Simulation summary

| crystal | symmetry | system | expt. | theory | remark | result |
|---|---|---|---|---|---|---|
| cotunnite hafnium oxide | #62 | substitutional Ag impurity at the Hf site, 12.5% Ag-doped | - | DFT (LDA) | - | M<sub>tot</sub> per cell 0.998 Bohr magnetons; maximum atom-resolved spin moment 0.250 Bohr magnetons |
| NiY<sub>6</sub>Ge<sub>2</sub> | #189 | - | - | OFR2 | - | average DOS within approximately ±0.4 eV of the Fermi level 1.254 states/eV per atom |
| (010)-oriented ordered GaP<sub>0.5</sub>As<sub>0.5</sub> surface | #11 | film thickness 13.7 Å | bulk GaP0.5As0.5 (alloy, F-43m): band gap 2.05 eV | HSE12 | - | calculated energy gap 1.33 eV |
| CaTi2O4-type magnesium chromite | - | substitutional S impurity at the O site (next to 3 Cr and 2 Mg), substitution level 1/24 | - | r2SCAN+rVV10 | not the ground state | M<sub>tot</sub> per cell 36 Bohr magnetons; maximum atom-resolved spin moment 2.573 Bohr magnetons |
| IrCo<sub>3</sub>Ti<sub>4</sub>As<sub>4</sub> | #215 | - | - | r2SCAN+rVV10 | doubtful: it includes the strain energy of another functional's geometry | TiIrAs–TiCoAs mixing energy (F-43m endmembers as reference) 22.96 meV/atom |
| BaBi2O6 | Fddd | (010) surface, 4.0 Å film | bulk BaBi2O6 (P-31m): optical gap 1.93 eV (diffuse reflectance) | r2SCAN+rVV10 | - | calculated energy gap 1.86 eV |
| CoNiCu3 | R3m | (11-20) surface, 5.0 Å film | - | hybrid DFT (HSE06) | - | magnetization M 0.57 μB per atom |
| GaInPd<sub>2</sub>Ca | - | (100) thin film, slab thickness of about 9 Å, indexed in the ordered cell, Ga atoms nearest the surface replaced with Al | - | hybrid DFT (HSE06) | - | average DOS within approximately ±0.2 eV of the Fermi level 0.411 states/eV per atom |
| Cu2HgSiSeTe3 | Cm | (010) surface, 4.3 Å film | - | hybrid DFT (HSE06) | doubtful: the cells may differ in a second way, such as a distortion that only some of them made, so their differences needn't come from the stated change | calculated energy gap 1.77 eV |
| (11-20)-oriented NiHfP surface | #194 | film thickness 5.5 Å | - | DFT (PBEsol) | - | average DOS within approximately ±0.2 eV of the Fermi level 0.737 states/eV per atom |
| ordered Cs<sub>0.75</sub>Rb<sub>0.25</sub>Br | #139 | neutral Br self-interstitial, relative to the pure elements, supercell of 32 atoms | - | DFT (r2SCAN) | - | energy of formation 0.75 eV |
| Ga<sub>2</sub>ZnCu<sub>2</sub>Se<sub>3</sub>S<sub>2</sub> | #8 | - | - | MACE-MPA-0 (machine-learned potential) | - | volume 21.5 Å³ per atom |
| Lu2NbVO8 | C2 | - | - | DFT (PBEsol) | doubtful | hole effective mass (harmonic mean over directions) 2.040 m₀ |
| Pb<sub>2</sub>KRbAs<sub>2</sub> | #156 | neutral interstitial Li atom, relative to the pure elements, supercell of 24 atoms | - | DFT (r2SCAN) | doubtful | energy of formation 0.20 eV |
| PtRh<sub>2</sub> | #164 | - | - | hybrid DFT (HSE06) | - | calculated energy gap 0.00 eV |
| chalcopyrite silver aluminum selenide | - | substitutional Be impurity at the Al site, substitution level 1/8 | undoped AgAlSe2 (chalcopyrite, I-42d): band gap 2.55 eV | DFT (PBEsol) | - | calculated maximum bandgap in the neighbourhood of the Fermi energy 1.175 eV; calculated energy gap between occupied and unoccupied states 0.000 eV |
| Au<sub>2</sub>Ti<sub>2</sub>C | #166 | - | - | PET-OMAD-S (machine-learned potential) | - | arithmetic mean of the Voigt and Reuss shear moduli 56.86 GPa; modulus of elasticity (Hill average) 151.8 GPa; elastic constant C<sub>11</sub> 218.0 GPa; elastic constant C<sub>12</sub> 106.6 GPa; elastic constant C<sub>13</sub> 118.4 GPa; elastic constant C<sub>33</sub> 264.3 GPa |
| BaNiO3 | P63mc | Se substituting for Ni, 1 in 6 | - | DFT (r2SCAN) | - | M<sub>tot</sub> per cell 2 Bohr magnetons; maximum atom-resolved spin moment 1.562 Bohr magnetons |
| lithium peroxide | #187 | - | LiO (P63/mmc): optical gap 3.0 eV (powder, 295 K, UV/Vis diffuse reflectance) | r2SCAN50 | - | calculated energy gap 8.44 eV |
| A15 V3Sn | Pm-3n | Ag substituting for V, 1 in 24 | - | HSE12s | - | average DOS within approximately ±0.4 eV of the Fermi level 0.641 states/eV per atom |
| (101)-oriented AuMoV<sub>2</sub> surface | #129 | film thickness 9.0 Å | - | r2SCAN+SOC | doubtful: it includes the strain energy of another functional's geometry | γ<sub>surf</sub> 2.60 J/m² |
| (010)-oriented BiAs<sub>3</sub>Se<sub>6</sub> surface | #11 | film thickness 5.7 Å | - | hybrid DFT (HSE06) | - | calculated minimum direct band gap 1.037 eV |
| (010)-oriented La<sub>4</sub>N<sub>2</sub>O<sub>3</sub> surface | #12 | film thickness 5.5 Å | - | hybrid DFT (HSE06) | - | calculated minimum direct band gap 1.810 eV |
| (101)-oriented SnBa<sub>4</sub>P surface | #123 | film thickness 9.1 Å | - | DFT (PBEsol) | - | average DOS within approximately ±0.2 eV of the Fermi level 0.658 states/eV per atom |
| (110)-oriented Pt<sub>2</sub>BaSb<sub>2</sub> surface | #12 | film thickness 9.5 Å | bulk Pt2BaSb2 (monoclinic variant of CaBe2Ge2 type, C2/m): band gap 0 eV (a metal, no gap) | hybrid DFT (HSE06) | - | calculated energy gap 0.00 eV |
| NiLaSi<sub>2</sub> | #166 | - | - | hybrid DFT (HSE06) | - | average DOS within approximately ±0.2 eV of the Fermi level 0.310 states/eV per atom; ⟨v<sub>F</sub>⟩ 6.754 10⁵ m/s |
| Ga<sub>3</sub>Co<sub>2</sub>La<sub>3</sub> | #12 | - | - | DFT (r2SCAN) | - | ΔE<sub>f</sub> -0.47 eV/atom |
| NiMgSi | #129 | substitutional Au impurity at the Ni site, substitution level 1/8 | - | hybrid DFT (HSE06) | - | substitutional energy 1.05 eV |
| RhCo3 | P4/mmm | - | - | DFT (LDA) | - | magnetization M 1.20 μB per atom |
| W<sub>4</sub>V<sub>5</sub> | #164 | substitutional Nb impurity at the W site (next to 8 V), substitution level 1/16 | - | DFT (r2SCAN) | - | average DOS within approximately ±0.4 eV of the Fermi level 1.001 states/eV per atom |
| Mo<sub>3</sub>CsTe<sub>3</sub> | - | (10-10) thin film, ~9 Å thick, outermost Cs replaced by Na | - | HISS | doubtful: the k-mesh, or the interpolation on it, may be too coarse | work function φ 4.18 eV |
| (010)-oriented CdPb<sub>2</sub>Se<sub>2</sub>Te surface | #71 | film thickness 12.1 Å | - | r2SCAN+rVV10+SOC | - | calculated minimum direct band gap 0.406 eV |